DFT results

Compound  Symmetry  Case  Functional  Remark  Result  observed
Ca2Ga2O5  Ima2  Mn substituting for Ca, 1 in 8  hybrid DFT (HSE06)  -  theoretical widest gap near the Fermi level 3.468 eV; theoretical gap between filled and empty levels 3.468 eV; net spin moment of the cell 5 μB; largest spin moment on one atom 4.405 μB  -
O1 Ti5  C2/c  neutral titanium vacancy (V_Ti) (site 2 of 3), 36 atoms per supercell  DFT (PBEsol)  -  density of states within about 0.4 eV of the Fermi level 0.915 states/eV per atom  -
Al8 Ca1 Sr3  Cm  -  r2SCAN-L  -  density of states within about 0.4 eV of the Fermi level 0.490 states/eV per atom  -
Ca1 O2 Sr1  P4/mmm  neutral calcium interstitial (Ca_i), 32 atoms per supercell  DFT (PBEsol)  -  theoretical widest gap near the Fermi level 3.132 eV; theoretical gap between filled and empty levels 0.000 eV  -
La5 Pb3 Se1  P6_3/mcm  -  rVV10  -  density of states within about 0.4 eV of the Fermi level 0.791 states/eV per atom  -
Al2 As1 Ga4 Sb5  P3m1  tin on the antimony site (Sn_Sb) (site 3 of 5), 1-in-20 replacement  DFT-LDA  doubtful: the moment doesn't fit the electron count, so bands are partly filled on this k-mesh  theoretical gap between filled and empty levels 0.000 eV  -
rocksalt potassium bromide(001) surface  -  film 13.1 angstroms in thickness  DFT (PBEsol)  -  electron affinity 1.63 eV  KBr (Fm-3m): electron affinity 0.9 eV (published photoelectric threshold minus luminescence-excitation gap)
Cd4 Mg1 S8 Zn3  Cm  neutral antisite zinc on the cadmium sublattice (Zn_Cd) (site 3 of 4), 32-atom cell, chemical potentials of the pure elements  hybrid DFT (HSE06)  -  formation energy -0.39 eV  -
Cs1 Se3 V1  C222_1  neutral cesium vacancy (Vac_Cs), 40-atom cell, chemical potentials of the pure elements  hybrid DFT (HSE06)  doubtful: it includes the strain energy of another functional's geometry  formation energy 3.30 eV  -
Ga6 N1 P5  P3m1  neutral phosphorus vacancy (V_P) (site 3 of 5), 48-atom cell, chemical potentials of the pure elements  hybrid DFT (HSE06)  doubtful: it includes the strain energy of another functional's geometry  formation energy 3.27 eV  -
Mo3 S5 Se5 Ta2  Cm  free-standing 2D crystal, 2L  r2SCAN+D3(BJ)  doubtful  work function 5.69 eV  -
Al4 Ga1 In3 N8  P3m1  neutral nitrogen vacancy (V_N) (site 4 of 8), 48 atoms per supercell  DFT (r2SCAN)  -  net spin moment of the cell 1 μB; largest spin moment on one atom 0.066 μB  -
As2 In5 Sb3(11-20) surface  R-3m  film 4.1 angstroms in thickness  MACE-MPA-0 (machine-learned potential)  -  surface energy 0.21 J/m²  -
Co1 O6 Ru1 Sr3  R-3c  niobium on the ruthenium site (Nb_Ru), 1-in-4 replacement  hybrid DFT (HSE06)  doubtful: it includes the strain energy of another functional's geometry  substitution energy -5.03 eV  -
vanadium diselenide (VSe2)  P-6m2  sulfur on the selenium site (S_Se) (site 1 of 4), 1-in-24 replacement  r2SCAN+D3(BJ)  -  density of states within about 0.4 eV of the Fermi level 0.245 states/eV per atom; spin polarisation near the Fermi level 20.20 %; net spin moment of the cell 12 μB; largest spin moment on one atom 1.137 μB  -
Ca2 Ir1 Rh3  R-3m  -  DFT (PBEsol)  -  density of states within about 0.4 eV of the Fermi level 1.073 states/eV per atom  -
B4 Sc1 Y1  P6/mmm  neutral yttrium vacancy (V_Y), 24 atoms per supercell  DFT-LDA  -  density of states within about 0.4 eV of the Fermi level 0.295 states/eV per atom  -
La4AuBr5  C2/m  -  PET-OMat-S (machine-learned potential)  -  shear modulus (Hill average) 9.54 GPa; Young's modulus (Hill average) 24.29 GPa; Poisson's ratio (Hill average) 0.273; longitudinal speed of sound in a polycrystal 2.370 km/s; transverse speed of sound in a polycrystal 1.325 km/s; elastic Debye temperature 134.0 K  -
rock-salt InP  Fm-3m  S substituting for P, 1 in 16  r2SCAN+SOC  doubtful: it includes the strain energy of another functional's geometry  substitution energy -1.61 eV  -
Al5 Ni1 Pd4(110) surface  P4/mmm  film 6.3 angstroms in thickness  SevenNet-0 (machine-learned potential)  -  surface energy 1.09 J/m²  -
ScSbO4  P21/c  -  r2SCAN+D3(BJ)  -  theoretical band gap 3.06 eV  -
Co3 Ir3 Mo1 W1  P-6m2  neutral iridium vacancy (V_Ir), 24-atom cell, chemical potentials of the pure elements  optB88-vdW  doubtful: it includes the strain energy of another functional's geometry  formation energy 2.18 eV  -
Y4HfN5  I4/m  S substituting for N (next to 2 Hf and 4 Y), 1 in 15  DFT (PBEsol)  -  density of states within about 0.4 eV of the Fermi level 0.165 states/eV per atom  -
NbW8  I4/mmm  -  DFT (PBEsol)  -  density of states within about 0.2 eV of the Fermi level 0.425 states/eV per atom; shear modulus (Hill average) 147.1 GPa; Young's modulus (Hill average) 380.5 GPa; elastic constant C11 526.4 GPa; elastic constant C12 198.2 GPa; elastic constant C13 194.9 GPa  -
C1 F2 N2 Sr2(10-11) surface  P-3m1  film 9.6 angstroms in thickness  DFT (PBEsol)  -  surface energy 0.36 J/m²  -
Ca3 In4 Ni4  I-43m  -  hybrid DFT (HSE06)  -  density of states within about 0.4 eV of the Fermi level 0.440 states/eV per atom  -
Al2 Cu2 Hg4 Se5 Te3  Pm  -  PET-OMat-S (machine-learned potential)  -  formation energy -0.33 eV per atom  -
B2 Fe3  P4/mbm  -  DFT (r2SCAN)  doubtful  lowest optical phonon at the zone centre (negative if imaginary) 161.8 cm⁻¹  -
Al1 Cu1 Pt1 Ti1(110) surface  F-43m  film 8.6 angstroms in thickness  r2SCAN+SOC  -  density of states within about 0.2 eV of the Fermi level 0.510 states/eV per atom  -
Ga4 La2 Sc1 Zn3  C222  silver on the zinc site (Ag_Zn) (4-fold site), 1-in-9 replacement  DFT (PBEsol)  -  density of states within about 0.4 eV of the Fermi level 0.486 states/eV per atom  -
L21 VRu2Ga  -  -  DFT (r2SCAN)  -  density of states within about 0.2 eV of the Fermi level 0.140 states/eV per atom  -
Mg2Cd3ZnSe6  Cm  Ag substituting for Cd (site 2 of 3), 1 in 9  DFT (PBEsol)  -  theoretical widest gap near the Fermi level 1.046 eV; theoretical gap between filled and empty levels 0.000 eV  -